Calculated properties

Compound, Space group, Case, measured, Functional, Remark, Result
NaV2Cr3O8, Cm, -, -, PBE+U, -, magnetic moment 0.21 μB per atom
ScCrH2, Pmmm, on the lattice of ScVH2, -, DFT (LDA), -, magnetic moment 0.51 μB per atom
ThTe2, Pnma, -, -, r2SCAN+SOC, -, volume 32.0 Å^3/atom
alpha-quartz SiO2, P3221, -2% uniaxial strain along [0001], unstrained SiO2 (P3221): volume = 12.55 Å³/atom (diffraction), Vashishta (force field), -, volume 12.5 Å^3/atom
Ruddlesden–Popper Sr2FeO3F, -, "+1% biaxial strain in the (001) plane, other dimensions held", -, DFT (r2SCAN), -, maximum site-projected spin moment 3.971 Bohr magnetons
Ba2ZrTiO6, Pmm2, -, -, DFT-PBE, -, volume 14.1 Å^3/atom
Ru2SiO, P-6m2, -, -, DFT-PBEsol, -, "ρ_calc 8.739 g/cm³; mean distance to the closest neighbouring atom 2.296 Å; cell parameter a 2.807 Å; unit cell dimension c 13.72 Å; ⟨dNN⟩ (Si site, 6-fold coordination) 2.418 Å"
SrAg2Hg, Cmcm, -, -, DFT-PBE, -, cell parameter a 4.872 Å; cell length b 11.21 Å; unit cell dimension c 7.434 Å; ρ_calc 8.248 g/cm³; mean distance to the closest neighbouring atom 2.986 Å; shortest Sr nearest-neighbour distance 3.330 Å
Mn2PBr, R3m, -, -, rev-vdW-DF2, -, ΔEf -0.14 eV atom⁻¹
HfZrGeO6, P3m1, -, -, CHGNet 0.3.0 (machine-learned potential), -, C44 145.1 GPa; Poisson's ratio from the Hill-averaged bulk and shear moduli 0.374; aggregate compressional wave velocity VP 6.599 km/s; vt (polycrystal) 2.957 km/s; Debye temperature from elastic constants 452.0 K
ordered RuGe0.5Si0.5, P21, -, "RuGe0.5Si0.5 (alloy, P213): band gap = 0.2 eV (electrical transport)", DFT-PBE, -, computed direct band gap 0.282 eV
Cd2As3I, C2/c, +4.5% biaxial strain in the (001) plane, -, hybrid DFT (HSE06), -, computed bandgap energy 1.15 eV
HfMoN2, P4/mmm, -, -, DFT (r2SCAN), -, density of states within about 0.2 eV of the Fermi energy 0.584 states/eV per atom; average band velocity magnitude at EF 5.054 10⁵ m/s
ordered MnS0.5Te0.5, R-3m, -, -, DFT-PBE, doubtful, density of states within about 0.2 eV of the Fermi energy 0.223 states/eV per atom
ordered Hf0.5Ti0.5O2, P-4m2, -, -, MACE-MPA-0 (machine-learned potential), -, volume 10.7 Å^3/atom
theta-Al2O3, -, "+2.4% uniaxial strain along [001], other dimensions held", -, DFT-PBEsol, -, mean distance to the closest neighbouring atom 1.805 Å; shortest Al nearest-neighbour distance 1.767 Å; longest Al bond length in the first coordination shell 2.017 Å
1T-VTe2, P-3m1, +3% uniaxial strain along [0001], -, PBE+rVV10L, -, density of states within about 0.2 eV of the Fermi energy 0.679 states/eV per atom; average band velocity magnitude at EF 3.277 10⁵ m/s; spin polarization around the Fermi energy 0.37 %; maximum site-projected spin moment 0.715 Bohr magnetons
Ti3C2 MXene, P63/mmc, -, -, DFT (r2SCAN), -, volume 12.3 Å^3/atom
ordered Ga0.25Al0.75N, P-43m, +1% biaxial strain in the (001) plane, -, DFT-PBE, without LO-TO splitting, highest optical phonon frequency at Γ 687 cm⁻¹
LiBr, Fm-3m, on the lattice of LiCl, "unstrained LiBr (NaCl structure, Fm-3m): band gap = 7.6 eV", DFT-PBE, -, computed direct band gap 6.102 eV
NaCl-type AgI, -, -, -, GFN1-xTB (tight binding), -, energy relative to the P4/nmm phase -31.02 meV atom⁻¹
LiMg14Ti, Amm2, -, -, DFT-PBEsol, -, density of states within about 0.4 eV of the Fermi energy 0.567 states/eV per atom; spin polarization around the Fermi energy 3.78 %; maximum site-projected spin moment 0.649 Bohr magnetons
BaSrHf2O6, Fm-3m, +1.5% biaxial strain in the (001) plane, -, vdW-DF-cx, -, computed bandgap energy 3.48 eV
LaTiNO2, Pmma, at 15 GPa, -, hybrid DFT (HSE06), -, computed direct band gap 1.718 eV